DFT results

PdNiSn2 (space group Pmn21) by SCAN -> density of states within about 0.2 eV of the Fermi energy 0.253 states/eV per atom
GaP, ε_biax = +2.4% in the (001) plane, all other strains zero by PBEsol+D3 -> mh* (harmonic average over directions) 0.160 m0; vs experimental value: unstrained GaP (F-43m): hole mass = 0.6 m_e (weighted average)
ScInTe3, atomically thin sheet by RPBE (remark: doubtful) -> electron affinity 3.7 eV
LiBr (space group F-43m) by PBE+D3(BJ) -> cell volume per atom 25 Å³ per atom; vs experimental value: LiBr (Fm-3m): volume = 20.81 Å³/atom (diffraction)
wurtzite GaAs (space group P63mc), under biaxial strain of -1.2% in the (0001) plane by Tersoff (force field) (remark: without LO-TO splitting) -> highest optical phonon frequency at Γ 356 cm^-1; vs experimental value: GaAs (P63mc): highest zone-centre phonon = 267 cm⁻¹ (nanostructure, Raman scattering at room temperature)
tetragonal Fe2B (space group I4/mcm) by PBE -> cell volume per atom 9 Å³ per atom; vs experimental value: volume = 9.24 Å³/atom (diffraction)
HfPt2Se6 (space group P-3m1) by PBEsol -> density of states within about 0.2 eV of the Fermi energy 0.138 states/eV per atom
Cd3ZnS2Se2 (space group Pm), under biaxial strain of -1.2% in the (001) plane by HSE06@PBE -> theoretical band gap Eg 1.8 eV
HfTiO4 (space group Cmmm) by PBEsol -> theoretical band gap Eg 2.1 eV; vs experimental value: HfTiO4 (orthorhombic, Pbcn): optical gap = 3.42 eV (film, as deposited, indirect allowed transition, XPS Hf:Ti 0.48:0.52, optical absorption)
TiTaGe2 (space group Amm2) by PBE -> cell volume per atom 17 Å³ per atom
cubic Laves phase ZrZn2 by MS2 -> cell volume per atom 16 Å³ per atom; vs experimental value: volume = 16.86 Å³/atom (diffraction)
Fe2CoNi (space group P4/mmm), under biaxial strain of +2% in the (001) plane by PET-OMat-S (machine-learned potential) -> E_strained − E_unstrained 6.516 meV/atom, mean in-plane normal stress in the tension-positive convention 4.747 GPa
Sc2InAlN4 (space group P4/mmm), -0.5% axial strain in the [001] direction by PBEsol -> theoretical band gap Eg 0.8 eV
Zn2SO4 (space group P2/c), under biaxial strain of -1.5% in the (001) plane by PBE+D3(BJ) -> electron effective mass 0.40 m0
Pt4CuAl10 (space group I4/mmm), +2.4% uniaxial strain along [110], other dimensions held by PBE -> average nearest-neighbour interatomic distance 2.577 Å, smallest first-neighbour distance of platinum 2.582 Å, longest Pt bond length in the first coordination shell 2.595 Å
palladinite (PdO) by r²SCAN (remark: without LO-TO splitting) -> highest optical phonon frequency at Γ 606 cm^-1; vs experimental value: highest zone-centre phonon = 651 cm⁻¹ (single crystal, polarized Raman scattering)
Mg2SnSiO6 (space group R3), -1.5% uniaxial strain along [0001] by HSE06@PBE -> theoretical smallest valence-to-conduction band gap at the same k-point 5.372 eV
Ir4GeSi3 (space group R3), keeping the Co4GeSi3 lattice by PBEsol (remark: doubtful) -> density of states within about 0.2 eV of the Fermi energy 0.069 states/eV per atom
Ga2BP3 (space group Imm2), at 20 gigapascals by PBE0@PBE -> theoretical smallest valence-to-conduction band gap at the same k-point 2.316 eV
Y2O3 (space group R-3c), under biaxial strain of -0.75% in the (0001) plane by GLLB-SC -> theoretical smallest valence-to-conduction band gap at the same k-point 8.415 eV; vs experimental value: unstrained Y2O3 (Ia-3): band gap = 5.6 eV (approximate)
GeScSbSe4 (space group I-4m2), +1.2% axial strain in the [001] direction by PET-OMat-S (machine-learned potential) -> cell volume per atom 26 Å³ per atom
MgGeO3 (space group I4/mcm) by LDA (remark: doubtful) -> mh* (harmonic average over directions) 2.136 m0
AgAl3 (space group Cmmm), +1.6% axial strain in the [010] direction by PBEsol -> cell length a 5.614 Å, b-axis length 8.131 Å, cell parameter along the c axis 2.877 Å, density 4.774 g cm⁻³, average nearest-neighbour interatomic distance 2.807 Å, smallest first-neighbour distance of aluminum 2.807 Å
AlIn3N2As2 (space group Pm), -1.5% axial strain in the [100] direction by PBE+D3(BJ) -> cell volume per atom 19 Å³ per atom